Calculated properties

Crystal, Symmetry, Case, Theory, Remark, Result, experiment
Si, Pm-3m, at 5 GPa, DFT (r2SCAN), -, volume per atom 15.4 Å³ per atom, "Si (Fd-3m) at ambient pressure: volume 20.02 Å³/atom (300 K, diffraction)"
Mg2PbSeTe2, Imm2, +2% uniaxial strain along [010], BLYP+D3, -, energy difference ΔE with respect to the unstrained lattice 0.473 meV/atom; uniaxial stress (tension positive) 0.190 GPa, -
TaYLa2O7, Cmmm, -, SevenNet-0+D3(BJ) (machine-learned potential), -, isotropic shear modulus μ (Hill approximation) 66.99 GPa; modulus of elasticity (Hill average) 172.8 GPa; VRH Poisson's ratio 0.290; aggregate compressional wave velocity V_P 5.785 km/s; v_t (polycrystal) 3.147 km/s; Debye temperature derived from elastic moduli 426.5 K, -
Al2In3P5, I-4m2, -, DFT (PBEsol), -, cell parameter a 4.038 angstrom; c-axis length 28.56 angstrom; density 3.946 g/cc; average nearest-neighbor distance 2.458 angstrom, -
Fe8WHf3, P3m1, -, PET-OMat-S (machine-learned potential), -, volume per atom 13.4 Å³ per atom, -
CdSn2O3, P4/nmm, -, rev-vdW-DF2, -, ΔE_f -1.17 eV per atom, -
Sc3In2N5, I4/mmm, "+3% biaxial strain in the (001) plane, other dimensions held", MACE-MPA-0+D3(BJ) (machine-learned potential), -, energy difference ΔE with respect to the unstrained lattice 27.67 meV/atom; ⟨σ_∥⟩ (tension positive) 11.58 GPa, -
CuAg3I4, P-43m, -, DFT (PBE), -, volume per atom 34.1 Å³ per atom, -
FeB-type titanium monosilicide, Pnma, +0.5% uniaxial strain along [010], PET-OMat-S (machine-learned potential), -, volume per atom 15.0 Å³ per atom, -
NbTaNa2O6, R-3, -, SevenNet-l3i5 (machine-learned potential), -, volume per atom 12.3 Å³ per atom, -
SnZrSSe3, -, "two-dimensional structure, +2.4% uniaxial strain along a shortest lattice vector", DFT (PBEsol), doubtful, E_vac − E_F 6.08 eV, -
Ni2PdPtSi4, Pm, +1% biaxial strain in the (001) plane, MACE-MPA-0 (machine-learned potential), -, energy difference ΔE with respect to the unstrained lattice 1.826 meV/atom; ⟨σ_∥⟩ (tension positive) 2.108 GPa, -
Al2GaInN4, P-42m, +1% biaxial strain in the (001) plane, DFT-LDA, -, average high-frequency dielectric constant 5.660, -
Sn2Ni2CuAg3, Pm, +4.5% shear strain between [100] and [010], DFT (PBE), -, electronic density of states near the Fermi level (within about 0.2 eV) 0.436 states/eV per atom, -
NbMo2, P-3m1, +1.2% biaxial strain in the (0001) plane, WC, doubtful, mean magnitude of the group velocity on the Fermi surface 7.285 10⁵ m/s, -
AlGa3N4, P-43m, "+1.6% biaxial strain in the (001) plane, other dimensions held", DFT (PBEsol), without LO-TO splitting, ω_max(Γ) 667 cm^-1, -
hcp Ag, P63/mmc, -, DFT (r2SCAN), -, volume per atom 17.4 Å³ per atom, volume 17.81 Å³/atom (diffraction)
HfTiO4, I-4m2, -, hybrid DFT (HSE06), -, theoretical band gap 3.77 eV, "HfTiO4 (orthorhombic, Pbcn): optical gap 3.42 eV (film, annealed, indirect allowed transition, XPS Hf:Ti 0.38:0.62, optical absorption)"
Al2GaN3, I4/mmm, -, DFT (PBE), -, electron effective mass 0.46 m₀, -
Ruddlesden-Popper Sr2SnO4, I4/mmm, +0.75% biaxial strain in the (001) plane, DFT (PBE), -, strain component in the direction normal to (001) -0.475 %, -
HfSSe, P3m1, -3% biaxial strain in the (0001) plane, PBE+D3(BJ), without LO-TO splitting, ω_max(Γ) 324 cm^-1, -
CuAg3Cl4, R-3m, -, GFN1-xTB (tight binding), -, theoretical minimum direct band gap 0.787 eV, -
In2Sn2O7, Fd-3m, at 6 GPa, DFT (r2SCAN), -, electron effective mass 0.20 m₀, -
iron orthotitanate, Fd-3m, -, DFT (PBEsol), -, electronic density of states near the Fermi level (within about 0.4 eV) 0.476 states/eV per atom; near-E_F spin polarization -99.23 %; largest on-site spin moment 3.532 μ_B, "Fe2TiO4 (phase not stated): ordered moment 4.2 μB (for Fe, 4.2 K)"
As3Sb, Pm, at 0.5 GPa, DFT-LDA, -, volume per atom 22.6 Å³ per atom, -
VInP2Cl2, Pm, +0.5% biaxial strain in the (100) plane, DFT-LDA, -, net magnetization 0.33 μ_B/atom, -
TaWSe2Te2, P3m1, -, DFT (PBE), doubtful: it includes the strain energy of another functional's geometry, ΔE_f -0.38 eV per atom, -
Hf2PbBaO6, P4/mmm, -0.8% biaxial strain in the (001) plane, HSE06@PBE, "doubtful: the step to a band edge, which was taken from another method's bands, may not hold here", theoretical band gap 4.91 eV, -
tetragonal BaTiO3, P4mm, -, rigid-ion Morse (force field), doubtful, volume per atom 12.8 Å³ per atom, volume 12.86 Å³/atom (diffraction)
AuCuO4F2, -, sheet, DFT (PBE), -, IP 7.01 eV, -
Al4SbAs3, P-43m, "+3% uniaxial strain along [001], other dimensions held", SCAN, -, electron effective mass 0.14 m₀, -
Sc3Al2N5, R-3m, +1.6% biaxial strain in the (0001) plane, DFT (PBE), -, volume per atom 10.6 Å³ per atom, -